Calculated properties

CHfNTi (space group R3m), at p = 7.5 GPa by HSE06 (remark: without LO-TO splitting) => highest optical phonon frequency at Γ 723 cm^-1
SC16 gallium arsenide (space group Pa-3) by r2SCAN (remark: without LO-TO splitting) => highest optical phonon frequency at Γ 254 cm^-1; vs expt.: GaAs (F-43m): highest zone-centre phonon 268.2 cm⁻¹ (far-infrared ellipsometry)
CdHgMgS<sub>3</sub> (space group Cm) by PET-OMAD-S (machine-learned potential) (remark: without LO-TO splitting) => highest optical phonon frequency at Γ 340 cm^-1
As<sub>6</sub>Ga<sub>5</sub>In (space group P31m), [11-20] axis strained uniaxially by +1.5% by MACE-MPA-0 (machine-learned potential) (remark: without LO-TO splitting) => highest optical phonon frequency at Γ 245 cm^-1